Simulation summary

crystal & space group & case & method & volume [Å³/atom] & expt. \\
\hline
GaAl3AsSb3 & Amm2 & - & r2SCAN & 28 & - \\
Cs$_{2}$PdF$_{6}$ & P$\bar{3}$m1 & pressure: 5 GPa & r2SCAN+D3(BJ) & 16 & Cs2PdF6 (Fm-3m) at ambient pressure: volume = 20.25 Å³/atom (diffraction) \\
PbZrO3 & Imma & - & r2SCAN & 14 & PbZrO3 (Pbam): volume = 14.25 Å³/atom (300 K, diffraction) \\
Cs$_{3}$RbSe$_{2}$ & P$\bar{4}$m2 & pressure: 0.5 GPa & LDA & 42 & - \\
SnS$_{2}$ & I$\bar{4}$2d & - & r2SCAN & 29 & - \\
CaScCu$_{2}$Al$_{2}$ & P$\bar{3}$m1 & - & SevenNet-0 (machine-learned potential) & 19 & - \\
TiIrRhSn & I$\bar{4}$m2 & - & HSE06 & 15 & - \\
CsGeSbI6 & P312 & - & r2SCAN & 51 & - \\
BaCaNb$_{2}$O$_{6}$ & Fm$\bar{3}$m & pressure: 7.5 GPa & PBEsol & 13 & - \\
rutile GeO2 & P42/mnm & +1% uniaxial strain along [001] & PBEsol & 9 & unstrained GeO2 (P42/mnm): volume = 9.22 Å³/atom (diffraction) \\
B1 MgTe & - & - & r2SCAN & 26 & MgTe (P63mc): volume = 33.00 Å³/atom (diffraction) \\
As$_{4}$Se$_{3}$Te$_{3}$ & Cm & biaxially strained by -3% in the (100) plane & r2SCAN+D3(BJ) & 25 & - \\
Hf$_{3}$S$_{2}$Se$_{2}$Te$_{2}$ & P3m1 & biaxially strained by -0.75% in the (0001) plane & r2SCAN+D3(BJ) & 26 & - \\
Y2IrSi & Amm2 & - & HSE06 & 22 & - \\
Pt2Te & P63/mmc & +1.5% uniaxial strain along [1-100] & r2SCAN & 20 & - \\
TiAl3-type Pd$_{3}$In & - & biaxially strained by +1% in the (110) plane & r2SCAN+SOC & 16 & - \\
CaLaAuCu & P3m1 & - & PBEsol & 26 & - \\
GaIn$_{4}$P$_{2}$As$_{3}$ & Imm2 & biaxially strained by +1% in the (001) plane & PBEsol & 26 & - \\
Hf$_{2}$WN$_{3}$ & I4/mmm & - & PBEsol & 11 & - \\
TiNbCr$_{4}$ & F$\bar{4}$3m & - & revTPSS & 13 & - \\
Cd$_{3}$Mg$_{3}$S$_{5}$Te & P3m1 & - & BEEF-vdW & 26 & - \\
Ta$_{2}$AuMg & P4/mmm & - & LDA & 17 & - \\
Ga$_{7}$AlN$_{5}$As$_{3}$ & P3m1 & biaxially strained by -4.5% in the (0001) plane & SevenNet-0 (machine-learned potential) & 15 & - \\
CdHgTe2 & I-42d & - & Stillinger-Weber (force field) & 34 & - \\